First-principles data

With hybrid DFT (HSE06), we obtain for Y₂Cu₂O₅ in Pna2₁, no. 33 a volume of 13.1 Å³ per atom. Experiment gives it a volume of 13.14 Å³/atom (diffraction).